Calculated properties

We ran GW (G0W0 from PBE) on SnSi5 in Imm2 (at 1 GPa) and found that its calculated energy gap is 0.78 eV. When Cu3BrI2 in Cm (Cm order) is calculated with HSEsol, the calculated energy gap is 2.19 eV. We ran PBE0@PBE on tetragonal BaSrHfZrO6 in P4/nmm (sheared by +1.5% between the [001] and [110] axes) and found that its calculated energy gap is 5.92 eV. We ran RPBE on monoclinic SnSi3O8 in C2/m and found that its calculated energy gap is 3.18 eV. When Ga3Al2P5 in R3m is calculated with PBE0, the calculated energy gap is 2.96 eV. When cubic caesium tin iodide in Pm-3m is calculated with AM05, the calculated energy gap is 0.32 eV. We ran r2SCAN on monoclinic SnGeSi2O8 in P2/m (under biaxial strain of -2.4% in the (001) plane) and found that its calculated energy gap is 3.24 eV. When defect chalcopyrite mercury gallium sulfide in I-4 (+2% [001] uniaxial strain, lateral dimensions fixed) is calculated with HSE06@PBE, the calculated energy gap is 2.64 eV. Experimentally, unstrained HgGa2S4 (I-4) has a band gap of 2.84 eV. When tetragonal NaNdO2 in I4_1/amd (with the lattice vectors of NaGdO2) is calculated with PBE, the calculated energy gap is 0.58 eV. When HfNbO4 in C2/m is calculated with r2SCAN, the calculated energy gap is 0.00 eV. When tetragonal SrCdF4 in P4/nmm is calculated with PBE0, the calculated energy gap is 6.70 eV. When orthorhombic indium monoarsenide in Immm is calculated with r2SCAN+D3(BJ), the calculated energy gap is 0.00 eV. Experiment gives InAs (zinc blende, F-43m) a band gap of 0.36 eV. When trigonal InGaSSe in P3m1 (under biaxial strain of +1.2% in the (0001) plane) is calculated with HSE06@PBE, the calculated energy gap is 0.93 eV. When cubic Sn7Ge in P-43m (under biaxial strain of +1.5% in the (110) plane) is calculated with PBE, the calculated energy gap is 0.00 eV. We ran HSE06 on Ba2ScGaO4F2 in I4/mmm and found that its calculated energy gap is 5.27 eV. We ran PBE0@PBE on rhombohedral yttrium monoaluminate in R-3c and found that its calculated energy gap is 7.71 eV.